We ran GW (G0W0@PBE) on Ag2CO3 in #11 ([010] axis strained uniaxially by -0.8%) and found that its calculated E_gap is 1.76 eV. As measured, unstrained Ag2CO3 (monoclinic, P21/m) has a band gap of 2.5 eV. When Ni6GaBi in #25 (under biaxial strain of +4.5% in the (010) plane) is calculated with PET-OMat-S (machine-learned potential), the volume per atom is 13.3 Å³/atom. When Sn3S2Se4 in #146 is calculated with PBE+D3(BJ), the calculated direct gap Eg,dir is 0.885 eV. We ran GGA-PBEsol on Pb2CoZnS4 in #123 (at a pressure of 2 GPa) and found that its electronic density of states near the Fermi level (within about 0.2 eV) is 0.567 states/eV per atom, its spin polarization ratio near the Fermi energy is -71.97 % and its largest atomic spin magnetic moment is 1.295 μB. We ran WC on ordered Ga0.6Al0.4N in #119 and found that its conduction-band effective mass is 0.21 mₑ. We ran PBE+D3(BJ) on t-Te (under biaxial strain of +1.5% in the (10-10) plane) and found that its strain energy is 2.955 meV per atom and its average in-plane stress (σxx + σyy)/2 (tensile > 0) is 1.009 GPa. When ordered Cd0.5Zn0.5Ga2O4 in #216 (under biaxial strain of -1.2% in the (110) plane) is calculated with GGA-PBEsol, the volume per atom is 10.8 Å³/atom. We ran GGA-PBE on La2FeAlO6 in P4/mmm (at 20 GPa) and found that its electronic density of states near the Fermi level (within about 0.2 eV) is 0.238 states/eV per atom and its spin polarization ratio near the Fermi energy is -56.50 %. When MgNiO2 in #166 (+2.4% biaxial strain parallel to (0001), zero out-of-plane strain) is calculated with PW91, the magnetic moment per atom is 0.00 Bohr magnetons per atom. When Sc5InN6 in C2/m is calculated with GGA-PBEsol, the cell parameter a is 16.48 Å, the b-axis length is 3.188 Å, the unit-cell edge length c is 5.507 Å, the volumetric mass density is 5.152 g/cm3, the mean nearest-neighbor separation is 2.217 Å and the β angle of the conventional unit cell is 109.3 degrees. When MoSSe in #8 is calculated with PBE+D3(BJ), the hole conductivity effective mass (directional harmonic mean) is 0.845 mₑ. When zinc-blende InP in F-43m (+1% uniaxial strain along [111]) is calculated with Vashishta (force field), the lowest zone-centre optic mode frequency (negative when imaginary) is 315.1 cm-1. When fcc W is calculated with GGA-PBE, the volumetric mass density is 18.60 g/cm3, the mean nearest-neighbor separation is 2.853 Å, the cell parameter a is 4.034 Å and the mean W-site bond distance (CN = 12) is 2.853 Å. Measurements on W (cubic close packed, Fm-3m) find a = 4.17 Å (film, evaporated on to cold surface). Measurements on W (cubic, Im-3m) find a density of 19.3 g/cm³. When AuTlMn3O8 in Cm is calculated with GGA-PBEsol, the electronic density of states near the Fermi level (within about 0.4 eV) is 0.245 states/eV per atom, the spin polarization ratio near the Fermi energy is -0.92 % and the largest atomic spin magnetic moment is 2.676 μB. We ran GGA-PBE on TlNaO in #129 and found that its enthalpy of formation is -0.70 eV atom⁻¹. When AgNiPCl in #160 is calculated with GGA-PBEsol, the volumetric mass density is 5.925 g/cm3, the mean nearest-neighbor separation is 2.325 Å, the cell parameter a is 3.199 Å, the unit-cell edge length c is 22.11 Å and the mean Cl-site bond distance (CN = 6) is 2.673 Å. We ran EAM (force field) on bcc Fe in Im-3m (-2.4% uniaxial strain along [001]) and found that its volume per atom is 11.6 Å³/atom. Experiment gives unstrained Fe (Im-3m) a volume of 11.78 Å³/atom (diffraction). When ordered Cd0.75Zn0.25Se in #8 is calculated with LDA, the mean Se-site bond distance (CN = 4) is 2.563 Å. When fluorite-type ScH2 in #225 (+3% biaxial strain parallel to (001), zero out-of-plane strain) is calculated with PET-OMAD-S (machine-learned potential), the strain energy is 10.19 meV per atom and the average in-plane stress (σxx + σyy)/2 (tensile > 0) is 5.916 GPa. When NaTa3O8 in #59 ([010] axis strained uniaxially by +2.4%) is calculated with HSE06@PBE, the calculated E_gap is 5.07 eV. We ran r²SCAN on Ca3ZnO4 in Pm-3m and found that its hole conductivity effective mass (directional harmonic mean) is 1.085 mₑ and its ΔE relative to Imm2 is -55.11 meV per atom. We ran GGA-PBEsol on ordered Sc0.6In0.2Al0.2N in #160 (under biaxial strain of +3% in the (0001) plane) and found that its volume per atom is 11.4 Å³/atom. When CdSiO3 in #44 (with the lattice vectors of ZnSiO3) is calculated with GGA-PBEsol, the hole conductivity effective mass (directional harmonic mean) is 0.890 mₑ. We ran r²SCAN on an atomically thin sheet of BiSbTe3 (remark: doubtful) and found that its electron affinity χ is 4.36 eV. We ran GW (G0W0@PBE) on CsAu3O2 in P-3m1 and found that its calculated direct gap Eg,dir is 3.303 eV. We ran PBE+U on KCuVO3 in #15 and found that its enthalpy of formation is -1.94 eV atom⁻¹. We ran SCAN on 8H-ZnS in #186 (under biaxial strain of -0.8% in the (0001) plane) and found that its calculated E_gap is 2.70 eV. As measured, unstrained ZnS (8H, P63mc) has a band gap of 3.83 eV. We ran SevenNet-0+D3(BJ) (machine-learned potential) on half-Heusler TiNiSn (under biaxial strain of +2.25% in the (001) plane) and found that its strain energy is 9.685 meV per atom and its average in-plane stress (σxx + σyy)/2 (tensile > 0) is 4.115 GPa. When HfSn3O8 in #8 is calculated with GGA-PBEsol, the volumetric mass density is 6.458 g/cm3, the mean nearest-neighbor separation is 1.994 Å, the cell parameter a is 13.02 Å, the b-axis length is 3.973 Å, the unit-cell edge length c is 6.887 Å and the β angle of the conventional unit cell is 107.0 degrees. When CsCl-type MgAg (under biaxial strain of +3% in the (001) plane) is calculated with EAM (force field) (remark: without LO-TO splitting), the top zone-centre optical mode is 241 cm-1. We ran r²SCAN on cubic diamond (C) and found that its volume per atom is 5.6 Å³/atom. In the lab, it shows a volume of 5.67 Å³/atom (diffraction). When CSi3 in #156 ([0001] axis strained uniaxially by -2.4%) is calculated with GFN1-xTB (tight binding), the volume per atom is 16.1 Å³/atom.